First-principles data

Task: estimate the r²SCAN result for RbOH in P21/m, no. 11 (+0.75% equibiaxial strain in (010)).
Answer: hole effective mass (harmonic mean over directions) 2.027 m₀

Task: estimate the PBE+D3(BJ) result for ordered W0.75Mo0.25Se2 in Pmm2, no. 25 (uniaxially strained by +1.2% along [010]) (remark: doubtful).
Answer: conduction-band effective mass 0.75 m₀

As measured, Ni3Sn (P63/mmc) has a formation enthalpy of -93.8 kJ/mol, or -0.243 eV per atom.
Task: estimate the LAK result for D03 Ni3Sn (remark: doubtful: it includes the strain energy of another functional's geometry).
Answer: formation enthalpy 0.1 eV/atom

Q: What does LDA give for GaAlCO in P3m1?
A: The N(E) within ~0.2 eV of E_F is 0.082 states/eV per atom.

In the lab, SnSSe (alloy, P-3m1) shows a band gap of 1.59 eV (nanostructure, diffuse reflectance).
Task: estimate the rVV10 result for Janus SnSSe in P3m1, no. 156.
Answer: calculated energy band gap 0.5 eV

In the lab, ErMg2 (P63/mmc) shows a volume of 25.20 Å³/atom (diffraction).
Task: estimate the GGA-PBEsol result for ErMg2 in P63/mmc, no. 194.
Answer: average volume per atom 26 Å³ per atom

Task: estimate the MEAM (force field) result for omega-Ti (+3% equibiaxial strain in (10-10)).
Answer: min. optical phonon freq. at Γ (imag. as negative) 86.91 cm⁻¹

When CoSi2 (Fm-3m) is measured, the volume is 12.87 Å³/atom (diffraction).
Task: estimate the LDA result for fluorite-type CoSi2.
Answer: average volume per atom 12 Å³ per atom